B1 magnesia, (001)-plane biaxial strain: -1.6% by DFT-PBE => crystallographic density D_x 3.570 g/cm^3, mean nearest-neighbour (NN) spacing 2.089 Å, shortest bond length from Mg to its first coordination sphere 2.089 Å, first-shell Mg bond distance (max.) 2.147 Å, strain perpendicular to the (001) plane 1.109 %; vs experimental value: unstrained MgO (magnesia, Fm-3m): density = 3.58 g/cm³
Ti₈Si₅Ge₃ (space group C2/m) by RPBE (remark: doubtful: it includes the strain energy of another functional's geometry) => E_form -0.46 eV/atom
Co₃Ti₃GeSi₂ (space group P-62m) by DFT-PBEsol => second-order elastic constant C33 300.4 GPa, second-order elastic constant C44 122.4 GPa, ν_VRH 0.279, polycrystalline P-wave velocity 7.155 km s⁻¹, shear sound speed (polycrystalline) 3.960 km s⁻¹, elastic Debye temperature θ_D 561.0 K
wurtzite zinc(II) sulfide, (10-10)-plane biaxial strain: +1% by HSE06@PBE => theoretical band gap 3.08 eV; vs experimental value: unstrained ZnS (2H, P63mc): band gap = 3.91 eV (2 K, gap at Gamma)
monoclinic Cr₃Te₄, (010)-plane biaxial strain: -1% by DFT-PBE => electronic density of states near the Fermi level (within about 0.2 eV) 0.352 states/eV per atom, spin polarization around the Fermi energy 83.30 %, largest on-site spin moment 3.349 μB, energy relative to the unstrained structure 1.372 meV/atom, direction-averaged in-plane stress σ_ip (positive for tension) -0.866 GPa; vs experimental value: unstrained Cr3Te4 (monoclinic, C2/m): ordered moment = 2.68 μB (single crystal, for Cr, 3 K, field-dependent magnetization M(H))
AgEuO₂ (space group R-3m) by SevenNet-l3i5 (machine-learned potential) (remark: without LO-TO splitting) => top zone-centre optical mode 506 cm^-1
Mo₃LiS₆ (space group P-3m1) by GFN1-xTB (tight binding) => electronic density of states near the Fermi level (within about 0.2 eV) 0.672 states/eV per atom
MnCd₂O₄ (space group Fmmm) by DFT (r2SCAN) (remark: doubtful: it includes the strain energy of another functional's geometry) => E_form -1.47 eV/atom